Within hybrid DFT (HSE06), cubic Nd$_3$SiN (Pm$\bar{3}$m) (remark: doubtful: the cell isn't fully relaxed) is found to have a volume of 24.8 Å^3/atom.
LiBaOH (P4/nmm) was studied in DFT (LDA) (remark: doubtful: it includes the strain energy of another functional's geometry), where its heat of formation equals -1.73 eV/atom.
Within DFT (r2SCAN), monoclinic CsKAg$_2$O$_4$ (C2) is found to have a shortest Ag–X distance (X in the first shell) of 1.993 Å and a maximum first-shell bond length around silver of 2.014 Å.
Within DFT (PBEsol), cubic SrSnF$_6$ (Fm$\bar{3}$m) is found to have a static dielectric constant ε$_0$ of 4.6.
Within hybrid DFT (HSE06), MoB (I41/amd) (+1.5% shear strain between [110] and [001]) is found to have a DOS within ~0.2 eV of E$_F$ of 0.260 states/eV per atom, a strain energy per atom of 1.709 meV/atom and a shear stress of 3.620 GPa.
Within DFT (PBEsol), cubic KVCl$_6$ (F$\bar{4}$3m) is found to have a heat of formation of -1.30 eV/atom.
tetragonal Au$_2$MnGeS$_4$ (I$\bar{4}$) (with the lattice vectors of Ag$_2$MnGeS$_4$) was studied in HISS, where its net spin moment equals 0.00 μB/atom.
Within DFT (PBEsol), trigonal SrPb$_2$S$_3$ (P$\bar{3}$m1) (remark: doubtful) is found to have a static dielectric constant ε$_0$ of 44.1.
Within DFT (r2SCAN), orthorhombic Ba$_3$Sr (Cmmm) is found to have a room-temperature resistivity of 37.5 uOhm cm.
Within TM, orthorhombic Mg$_5$Pt$_3$ (Cmmm) (remark: doubtful: it includes the strain energy of another functional's geometry) is found to have a heat of formation of -0.57 eV/atom.
TiV4W (F-43m) (+2% biaxial strain in the (001) plane) was studied in DFT (PBEsol) (remark: without LO-TO splitting), where its highest-frequency Γ mode without LO–TO splitting equals 390 1/cm.
Measurements on FePt (P4/mmm) find a volume of 13.70 Å³/atom (diffraction). Within DFT (LDA), L10 iron platinum (P4/mmm) is found to have a volume of 13.1 Å^3/atom.
Within PET-MAD-S 1.6 (machine-learned potential), cubic antiperovskite AuCa3N (under uniaxial strain of +2.4% in the [001] direction) is found to have a strain energy per atom of 3.757 meV/atom and a uniaxial stress (+ tensile, − compressive) of 2.204 GPa.
Within DFT (r2SCAN), tetragonal SrPbWMoO$_8$ (I$\bar{4}$) (with the lattice vectors of BaSrWMoO$_8$) (remark: without LO-TO splitting) is found to have a highest-frequency Γ mode without LO–TO splitting of 916 1/cm.
Within vdW-DF, rhombohedral Na$_2$LaTlI$_6$ (R3) (under 2 GPa pressure) is found to have a volume of 41.1 Å^3/atom.
CaRhNiPb2 (I-4m2) was studied in DFT (r2SCAN), where its calculated band gap equals 0.00 eV.
Within DFT (r2SCAN), rhombohedral Ca$_2$Zn$_3$O$_5$ (R$\bar{3}$m) is found to have a density of 5.260 g/cc, a mean NN distance of 2.216 Å, a lattice parameter a of 3.198 Å, a cell length c of 38.10 Å and a Ca-site bond length averaged over the 6 nearest neighbours of 2.322 Å.
When BiVO4 (I41/amd) is measured, the highest zone-centre phonon is 858 cm⁻¹ (Raman). Within DFT (r2SCAN), tetragonal zircon BVO (I4$_1$/amd) (remark: without LO-TO splitting) is found to have a highest-frequency Γ mode without LO–TO splitting of 877 1/cm.
ullmannite-type IrBiS was studied in DFT (r2SCAN), where its volume equals 19.8 Å^3/atom.
orthorhombic LaGaOSe$_2$ (Aem2) was studied in DFT (PBEsol), where its heat of formation equals -1.83 eV/atom.
tetragonal LaRuCoB$_2$ (I$\bar{4}$m2) was studied in HSE12s, where its DOS within ~0.2 eV of E$_F$ equals 0.136 states/eV per atom, its shear modulus (VRH average) equals 69.82 GPa, its Young's modulus (Voigt–Reuss–Hill average) equals 177.7 GPa, its C11 equals 330.6 GPa, its C12 equals 63.92 GPa and its C13 equals 51.48 GPa.
Within DFT (PBEsol), SnSi2 (Imma) (-1.5% biaxial strain in the (001) plane) is found to have a DOS within ~0.2 eV of E$_F$ of 0.172 states/eV per atom, a strain energy per atom of 3.542 meV/atom and a mean in-plane stress (negative in compression) of -1.431 GPa.
monoclinic LiCuGa$_2$Se$_2$S$_2$ (C2) was studied in PET-OMat-S (machine-learned potential), where its S-wave velocity of the polycrystalline material equals 2.537 km s⁻¹ and its elastic Debye temperature θ$_D$ equals 304.3 K.
Within DFT (r2SCAN), CdAl4Sb4Te (R3m) is found to have a volume of 30.5 Å^3/atom.
Within hybrid DFT (HSE06), Hf2InN (R3m) is found to have a volume of 16.8 Å^3/atom.
rhombohedral MnSc$_2$O (R3m) was studied in hybrid DFT (HSE06), where its calculated band gap equals 0.00 eV.
As measured, unstrained TaFeSb (F-43m) has a band gap of 0.53 eV (room-temperature FTIR reflectance). Within hybrid DFT (HSE06), half-Heusler TaFeSb (+2.4% biaxial strain in (111), no Poisson relaxation) is found to have a calculated band gap of 1.55 eV.
Within DFT (r2SCAN), cubic Pt$_6$GaSb (Fm$\bar{3}$m) is found to have a heat of formation of -0.31 eV/atom.
hexagonal Al$_3$PAs$_2$ (P6$_3$mc) (-1% [1$\bar{1}$00] uniaxial strain) was studied in DFT (r2SCAN), where its lowest zone-center optical phonon frequency (negative if imaginary) equals 48.35 1/cm, its mean phonon thermal conductivity κ$_{ph}$ at a temperature of 300 K equals 54.47 W/(m·K), its in-plane (⊥ c) lattice thermal conductivity at 300 K equals 62.23 W/(m·K), its κ$_L$ along the c axis at 300 K equals 38.95 W/(m·K) and its directionally averaged lattice thermal conductivity at 300 K without isotope scattering equals 54.47 W/(m·K).
Within DFT (LDA), tetragonal In$_2$SbTe (P4/mmm) is found to have a heat of formation of -0.19 eV/atom.
tetragonal Ca$_3$PdAg$_2$ (P4/mmm) was studied in MS2, where its volume equals 23.9 Å^3/atom.
orthorhombic Ba$_4$Li$_3$AgSb$_4$ (Imm2) was studied in DFT (r2SCAN), where its hole effective mass m$_h$* harmonically averaged over directions equals 0.245 m0.